Computed values

crystal & symmetry & case & theory & remark & result & observed \\
\hline
tetragonal MnPt2Al & P4/mmm & - & PET-OMat-S (machine-learned potential) & not the ground state & ΔE_f -0.73 eV per atom & - \\
CoSi & Pnma & (100) surface, 5.3 Å film & rMS-RPBEl & - & net spin moment 0.52 μB/atom & - \\
tetragonal FeCo4Al3 & P4/mmm & (110) surface plane, 8.0 Å slab & DFT-PBEsol & - & avg. NN distance r_NN 2.392 Å; distance between the top and bottom atomic planes of the slab 6.243 Å; closest atom–atom distance 2.323 Å & - \\
K2Li2PbO4 & C2/m & neutral F interstitial, 27-atom cell, from the pure elements & hybrid DFT (HSE06) & doubtful: it includes the strain energy of another functional's geometry & formation energy E_f -0.53 eV & - \\
Ag3PSe4 & Pmn21 & (100) surface, 15.7 Å film & rVV10 & doubtful: it includes the strain energy of another functional's geometry & surface energy σ 0.41 J m-2 & - \\
stannite Cu2HgSnSe4 & I-42m & Pb substituting for Sn, 1 in 5 & DFT (r2SCAN) & - & lattice parameter a 5.875 Å; lattice constant c 11.52 Å; avg. dopant–NN distance (4 neighbors) 2.717 Å; relative change in mean atomic volume 0.710 % & - \\
D0c Pt3Al & - & substitutional titanium impurity at the aluminum site (TiAl), substitution level 1/8 & MACE-MPA-0 (machine-learned potential) & - & ΔE_sub -0.74 eV & - \\
rhombohedral Rh4P4Se3S & R3 & - & hybrid DFT (HSE06) & - & median photon energy of the optical transitions 4.496 eV; enthalpy of mixing ΔH_mix from the P213 end members RhPSe and RhPS 10.87 meV per atom & - \\
trigonal AuCu5Sn6 & P-31m & (11-20) surface plane, 7.2 Å slab & DFT (r2SCAN) & - & avg. NN distance r_NN 2.563 Å; distance between the top and bottom atomic planes of the slab 5.648 Å; closest atom–atom distance 2.507 Å & - \\
L12 AuCu3 & Pm-3m & Zn substituting for Cu, 1 in 24 & DFT (LDA) & - & density of states N(E) averaged over approximately E_F ± 0.4 eV 0.295 states/eV per atom & - \\
monoclinic Sb2Se3 & P21/m & (010) surface plane, 6.0 Å slab & hybrid DFT (HSE06) & - & calculated lowest direct bandgap 1.685 eV & bulk Sb2Se3 (orthorhombic, Pnma): smallest direct gap 1.17 eV (298 K) \\
trigonal SrRuOsO6 & P312 & (11-20) surface plane, 5.3 Å slab & DFT-PBEsol & - & surface energy σ 0.85 J m-2 & - \\
ScNi & - & (110)-oriented film, about 9 Å thick, with copper in place of the outermost nickel & hybrid DFT (HSE06) & - & density of states N(E) averaged over approximately E_F ± 0.2 eV 0.722 states/eV per atom & - \\
monoclinic Sc4ZnS2 & P21/m & substitutional phosphorus impurity at the sulfur site (PS), substitution level 1/8 & DFT-PBEsol & - & ΔE_sub 1.03 eV & - \\
tetragonal Hf2Si & I4/mcm & substitutional lutetium impurity at the hafnium site (LuHf), substitution level 1/16 & r²SCAN+rVV10 & - & density of states N(E) averaged over approximately E_F ± 0.4 eV 0.461 states/eV per atom & - \\
orthorhombic VPd5 & Cmmm & - & DFT (r2SCAN) & - & volume 14.7 Å^3/atom & - \\
tetragonal NiB & I41/amd & - & r²SCAN+rVV10 & - & volume 7.9 Å^3/atom & NiB (Cmcm): volume 8.02 Å³/atom (diffraction) \\
monoclinic Pb2HgO2Cl2 & C2/m & - & DFT (r2SCAN) & - & G_VRH 13.70 GPa; VRH Young's modulus 35.88 GPa; ν_H 0.309; isotropic aggregate V_P 2.548 km s⁻¹; S-wave velocity of the polycrystalline material 1.339 km s⁻¹; elastic Debye temperature θ_D 158.4 K & - \\
orthorhombic Ti5Si & Cmmm & (100) surface plane, 7.8 Å slab & DFT (r2SCAN) & - & density of states N(E) averaged over approximately E_F ± 0.2 eV 1.192 states/eV per atom & - \\
Mg2Cd2HgS5 & Cm & (010) surface, 8.2 Å film & HISS & - & calculated lowest direct bandgap 3.430 eV & - \\
SnGeSiC7 & Cm & - & DFT (r2SCAN) & - & directional harmonic mean hole mass ⟨1/m_h*⟩⁻¹ 0.372 m₀; enthalpy of mixing ΔH_mix from the Cm end members SnGeSi8 and SnGeC8 -127.5 meV per atom & - \\
rhombohedral Y2CuSe & R-3m & - & r²SCAN+SOC & - & density of states N(E) averaged over approximately E_F ± 0.4 eV 0.696 states/eV per atom & - \\
Ti3Ru & Immm & - & r²SCAN+SOC & doubtful: it includes the strain energy of another functional's geometry & ΔE_f -0.44 eV per atom & - \\
tetragonal Cd5Se3Te2 & I-4m2 & (100) surface plane, 8.8 Å slab & rMS-RPBEl & doubtful: it includes the strain energy of another functional's geometry & surface energy σ 0.16 J m-2 & - \\